First-principles data

* Fe3Co4Pt3Ni2 in Pm, monoclinic, Au dopant on a Ni site (Au_Ni) (13-fold site), 1 of 6 replaced: r²SCAN lattice constant a 6.470 Å, lattice constant b 2.811 Å, lattice constant c 8.454 Å, mean distance from the doped site to its 13 nearest neighbours 2.721 Å, change in volume per atom 1.764 %
* ilmenite nickel titanate in R-3, rhombohedral, Pt dopant on a Ti site (Pt_Ti), 1 of 8 replaced: r²SCAN lattice constant a 5.036 Å, lattice constant c 13.77 Å, mean distance from the doped site to its 6 nearest neighbours 2.037 Å, change in volume per atom 0.578 %
* Pd3AgCu2 in P4/mmm, tetragonal: r²SCAN lattice constant a 2.964 Å, lattice constant c 9.696 Å
* orthorhombic magnesium silicon nitride, Zn dopant on a Si site (Zn_Si), 1 of 8 replaced: HSE lattice constant a 5.363 Å, lattice constant b 6.464 Å, lattice constant c 5.003 Å, mean distance from the doped site to its 4 nearest neighbours 1.979 Å, change in volume per atom 2.534 %
* Ti3Pt4Bi4 in I-42m: HSE lattice constant a 6.330 Å, lattice constant c 12.35 Å, density 11.81 g/cm³, mean distance to the nearest neighbour 2.663 Å, mean distance from Pt to its 7 nearest neighbours 2.702 Å
* Hf2Zr2VS10 in C2/m, monoclinic, Ti dopant on a Zr site (Ti_Zr), 1 of 4 replaced: r2SCAN+D3(BJ) lattice constant a 21.86 Å, lattice constant b 3.570 Å, lattice constant c 8.446 Å, mean distance from the doped site to its 6 nearest neighbours 2.441 Å, change in volume per atom -1.819 %
* Cu2ZnPbTe4 in Fmm2, orthorhombic: GGA-PBEsol lattice constant a 8.691 Å, lattice constant b 8.687 Å, lattice constant c 12.21 Å, density 6.555 g/cm³, mean distance to the nearest neighbour 2.609 Å, mean distance from Zn to its 4 nearest neighbours 2.632 Å
* Zr2Nb2CN in P4mm, tetragonal, Hf dopant on a Zr site (Hf_Zr) (next to 1 N), 25% Hf doping: r²SCAN lattice constant a 3.149 Å, lattice constant c 9.121 Å, mean distance from the doped site to its nearest neighbour 2.236 Å, change in volume per atom -0.527 %
* VCo2Si3 in R3m, rhombohedral, Ni dopant on a Co site (Ni_Co) (next to 7 Si and 1 V), 1 of 8 replaced: r²SCAN lattice constant a 3.751 Å, lattice constant c 19.02 Å, mean distance from the doped site to its 8 nearest neighbours 2.356 Å, change in volume per atom 0.196 %
* ReCl2Br2 in Immm, orthorhombic: r2SCAN+D3(BJ) lattice constant a 6.689 Å, lattice constant b 7.989 Å, lattice constant c 9.317 Å
* Ti2Co3Al3 in P4mm, tetragonal, Pb dopant on an Al site (Pb_Al) (12-fold site), 1 of 12 replaced: r²SCAN lattice constant a 3.798 Å, lattice constant c 7.464 Å, mean distance from the doped site to its 12 nearest neighbours 2.846 Å, change in volume per atom 2.489 %
* hexagonal LiO in P63/mmc: GGA-PBEsol lattice constant a 3.125 Å, lattice constant c 7.558 Å [observed: a = 3.142, c = 7.65 Å (experimental geometry quoted from Föppl)]